{"formula": "tetragonal perovskite SrHfO3", "case": "+2% biaxial strain parallel to (001)", "xc": "r²SCAN", "remark": "without LO-TO splitting", "highest optical phonon frequency at Γ [1/cm]": 822}
{"formula": "trigonal SnGe3C2", "sg": "P3m1", "case": "P = 5 GPa", "xc": "LDA", "remark": "without LO-TO splitting", "highest optical phonon frequency at Γ [1/cm]": 679}
{"formula": "cubic Ti2PdAu", "sg": "Fm-3m", "xc": "HSE12s", "remark": "without LO-TO splitting", "highest optical phonon frequency at Γ [1/cm]": 212}
{"formula": "BiInO2S", "sg": "P4mm", "xc": "SevenNet-l3i5 (machine-learned potential)", "remark": "without LO-TO splitting", "highest optical phonon frequency at Γ [1/cm]": 462}
{"formula": "rock salt ZrC", "sg": "Fm-3m", "case": "-2% uniaxial deformation along [111]", "xc": "PBEsol", "remark": "without LO-TO splitting", "highest optical phonon frequency at Γ [1/cm]": 456, "observed": "unstrained ZrC (Fm-3m): zone-centre TO phonon = 13 THz, or 434 cm⁻¹ (zone-centre optical mode, TO and LO not distinguished)"}
{"formula": "Sc3Zr2TiCo6", "sg": "Cmmm", "case": "+2.4% biaxial strain in the (001) plane, other dimensions held", "xc": "PBEsol", "remark": "without LO-TO splitting", "highest optical phonon frequency at Γ [1/cm]": 286}
{"formula": "monoclinic LaBrI2", "sg": "P2_1/m", "xc": "r²SCAN", "remark": "without LO-TO splitting", "highest optical phonon frequency at Γ [1/cm]": 135}
{"formula": "trigonal Sr2SCl2", "sg": "P-3m1", "xc": "PET-OMat-S+D3(BJ) (machine-learned potential)", "remark": "without LO-TO splitting", "highest optical phonon frequency at Γ [1/cm]": 224}
{"formula": "monoclinic ZnMoO4", "sg": "P2/c", "case": "-3% biaxial strain parallel to (100)", "xc": "PET-OMat-S (machine-learned potential)", "remark": "without LO-TO splitting", "highest optical phonon frequency at Γ [1/cm]": 809, "observed": "unstrained ZnMoO4 (P2/c): highest zone-centre phonon = 878 cm⁻¹ (powder, FT-Raman)"}
{"formula": "hexagonal BaMg3Te4", "sg": "P6_3/mmc", "xc": "r²SCAN", "remark": "without LO-TO splitting", "highest optical phonon frequency at Γ [1/cm]": 261}
{"formula": "trigonal Sn2PbSi", "sg": "P3m1", "case": "P = 4.5 GPa", "xc": "r²SCAN", "remark": "without LO-TO splitting", "highest optical phonon frequency at Γ [1/cm]": 442}
{"formula": "trigonal Hf2SnS4Se2", "sg": "P-3m1", "case": "+5.4% shear deformation between [0001] and [1-100]", "xc": "rVV10", "remark": "without LO-TO splitting", "highest optical phonon frequency at Γ [1/cm]": 308}
{"formula": "TlCu3S2", "sg": "P-3m1", "xc": "r²SCAN", "remark": "without LO-TO splitting", "highest optical phonon frequency at Γ [1/cm]": 433}
{"formula": "rhombohedral Mg4ZnTe5", "sg": "R3m", "xc": "SevenNet-l3i5 (machine-learned potential)", "remark": "without LO-TO splitting", "highest optical phonon frequency at Γ [1/cm]": 239}
{"formula": "PtCu3Al4", "sg": "P4/mmm", "xc": "SOGGA", "remark": "without LO-TO splitting", "highest optical phonon frequency at Γ [1/cm]": 385}
{"formula": "rhombohedral BaYB2O6", "sg": "R-3", "case": "using the BaScB2O6 cell parameters", "xc": "SevenNet-0 (machine-learned potential)", "remark": "without LO-TO splitting", "highest optical phonon frequency at Γ [1/cm]": 1126}
{"formula": "Sc2RuNi", "sg": "P4/mmm", "xc": "BEEF-vdW", "remark": "without LO-TO splitting", "highest optical phonon frequency at Γ [1/cm]": 305}
{"formula": "VTiS3Se", "sg": "P3m1", "xc": "r2SCAN+D3(BJ)", "remark": "without LO-TO splitting", "highest optical phonon frequency at Γ [1/cm]": 409}
{"formula": "cubic La6LuScO2", "sg": "Fm-3m", "case": "-0.5% biaxial strain parallel to (001)", "xc": "PBEsol", "remark": "without LO-TO splitting", "highest optical phonon frequency at Γ [1/cm]": 347}
{"formula": "monoclinic ScInW2N6", "sg": "Pm", "case": "-3% biaxial strain parallel to (100)", "xc": "SevenNet-0 (machine-learned potential)", "remark": "without LO-TO splitting", "highest optical phonon frequency at Γ [1/cm]": 849}
{"formula": "tetragonal MgZn3O4", "sg": "P-4m2", "case": "using the CdZn3O4 cell parameters", "xc": "MACE-MPA-0 (machine-learned potential)", "remark": "without LO-TO splitting", "highest optical phonon frequency at Γ [1/cm]": 512}
{"formula": "Nowotny–Juza LiCdP", "xc": "PBEsol", "remark": "without LO-TO splitting", "highest optical phonon frequency at Γ [1/cm]": 293}
{"formula": "monoclinic CsO2F2", "sg": "C2/m", "xc": "PBEsol", "remark": "without LO-TO splitting", "highest optical phonon frequency at Γ [1/cm]": 1594}
{"formula": "filled beta-cristobalite-type CsTaN2", "sg": "Fd-3m", "xc": "PBEsol", "remark": "without LO-TO splitting", "highest optical phonon frequency at Γ [1/cm]": 1116}